{"compound": "Y2Ni12As7", "space_group": "P-6", "system": "+2% biaxial strain in the (0001) plane", "method": "PET-OMat-S (machine-learned potential)", "E(ε) − E(0) [meV atom⁻¹]": 7.128, "average in-plane normal stress (+ tensile, − compressive) [GPa]": 3.962}
{"compound": "GaAl2B2As5", "space_group": "Imm2", "system": "-3% uniaxial strain along [100], other dimensions held", "method": "r2SCAN", "remark": "without LO-TO splitting", "highest optical phonon frequency at Γ [cm⁻¹]": 633}
{"compound": "orthorhombic NbCoAl", "space_group": "Amm2", "system": "uniaxial strain ∥ [010]: +1%", "method": "PBEsol", "density of states within about 0.4 eV of the Fermi energy [states/eV per atom]": 0.947, "E(ε) − E(0) [meV atom⁻¹]": 1.189, "uniaxial normal stress (compression negative) [GPa]": 2.966}
{"compound": "tetragonal NbNi₉Al₂", "space_group": "P4/mmm", "system": "uniaxial strain ∥ [100]: +0.75%", "method": "PET-MAD-S 1.6 (machine-learned potential)", "E(ε) − E(0) [meV atom⁻¹]": 0.392, "uniaxial normal stress (compression negative) [GPa]": 1.459}
{"compound": "WAsBr", "system": "atomically thin sheet", "method": "r2SCAN", "remark": "doubtful", "E_vac − E_CBM [eV]": 5.13}
{"compound": "triclinic NaH₄N₃C₃O₄", "space_group": "P1̄", "system": "uniaxial strain ∥ [001]: +1%", "method": "PBE+D3(BJ)", "a [Å]": 3.584, "lattice constant b [Å]": 9.079, "lattice parameter c [Å]": 9.259, "density [g/cm^3]": 1.890, "nearest-neighbor distance averaged over all atoms [Å]": 1.225, "distance from oxygen to the closest atom in its first coordination shell [Å]": 0.988, "measured": "NaH4N3C3O4 (P-1): a = 3.597, b = 9.126, c = 9.234 Å (on the paper's own axes)"}
{"compound": "zinc-blende ZnSe", "space_group": "F-43m", "method": "PBEsol", "remark": "without LO-TO splitting", "highest optical phonon frequency at Γ [cm⁻¹]": 210, "measured": "highest zone-centre phonon 205 cm⁻¹ (zinc blende, powder, 300 K, Raman scattering)"}
{"compound": "rhombohedral MoAl₅", "space_group": "R3̄c", "method": "PBE", "a [Å]": 4.950, "lattice parameter c [Å]": 26.31, "density [g/cm^3]": 4.119, "nearest-neighbor distance averaged over all atoms [Å]": 2.728, "measured": "a = 4.951, c = 26.23 Å (diffraction); MoAl5 (phase not stated): density 3.981 g/cm³ (X-ray)"}
{"compound": "rock-salt NbC", "space_group": "Fm-3m", "method": "PBEsol", "elastic constant C44 [GPa]": 170.8, "ν (Hill average)": 0.228, "polycrystalline longitudinal sound velocity [km s⁻¹]": 8.752, "aggregate shear-wave velocity V_S [km s⁻¹]": 5.194, "θ_D^el [K]": 770.1, "measured": "C44 150 GPa (rock salt, single crystal), Poisson's ratio 0.22 (cubic, 293 K), Debye temperature 761 K (calorimetric, per gram-atom basis, average or preferred value, low-temperature heat capacity)"}
{"compound": "TiSi3O8", "space_group": "Cmmm", "method": "LDA", "hole effective mass (harmonic mean over directions) [m0]": 1.534}
{"compound": "SnGeS2Se2", "system": "sheet, -2% uniaxial strain along a shortest lattice vector", "method": "r2SCAN", "E_vac − E_CBM [eV]": 5.45}
{"compound": "L12 Ni₃Si", "system": "(111)-plane biaxial strain: +3.6%, cell clamped out of plane", "method": "GFN1-xTB (tight binding)", "remark": "without LO-TO splitting", "highest optical phonon frequency at Γ [cm⁻¹]": 139}
{"compound": "orthorhombic InGaNSb", "space_group": "Pmm2", "method": "MACE-MPA-0 (machine-learned potential)", "remark": "doubtful: it relaxed to a cell whose proportions differ from the given one's by over 8%", "min. optical phonon freq. at Γ (imag. as negative) [cm⁻¹]": 68.75}
{"compound": "hexagonal InCuSc₂O₄", "space_group": "P6̄m2", "method": "PBE", "remark": "without LO-TO splitting", "highest optical phonon frequency at Γ [cm⁻¹]": 683}
{"compound": "monoclinic In₃ScN₄", "space_group": "Pm", "method": "SevenNet-0 (machine-learned potential)", "formation energy from the elements [eV/atom]": -0.39}
{"compound": "KI", "system": "atomically thin sheet, same cell size and shape as TlI", "method": "PBE", "E_vac − E_CBM [eV]": 1.62}